Computed values

Crystal & Symmetry & System & Functional & Remark & Result & lab value \\
\hline
Ti2CoIr3 & R-3m & - & r2SCAN-L & doubtful: it includes the strain energy of another functional's geometry & ΔEf -0.42 eV per atom & - \\
TaWMo2C4 & P3m1 & - & r2SCAN+SOC & - & DOS within ~0.2 eV of EF 0.318 states/eV per atom & - \\
V2CS2 & R-3m & Bi substituting for S, 1 in 14 & r2SCAN+D3(BJ) & - & DOS within ~0.4 eV of EF 0.385 states/eV per atom & - \\
copper thiophosphate & P-43m & - & PET-OMat-S (machine-learned potential) & - & volume per atom 17.5 Å3/atom & Cu3PS4 (Pmn21): volume = 17.52 Å³/atom (diffraction) \\
zinc metagermanate ilmenite & - & Fe substituting for Zn (FeZn), 1 in 8 & HSE06 & doubtful & calculated largest spacing between adjacent energy levels near the Fermi level 1.974 eV & - \\
Ba5SbP2 & Fmmm & As substituting for P (AsP), 1 in 8 & PET-MAD-S 1.6 (machine-learned potential) & - & energy of substitution -0.11 eV & - \\
MgLa2Pt3Zn4 & P-4m2 & neutral La on the Zn site (LaZn) (site 2 of 3), 30-atom cell & HSE06 & - & DOS within ~0.4 eV of EF 0.462 states/eV per atom & - \\
magnesium aluminum oxide & Cmcm & - & CAM-B3LYP & - & calculated largest spacing between adjacent energy levels near the Fermi level 10.70 eV; calculated E_LUMO − E_HOMO 10.70 eV & - \\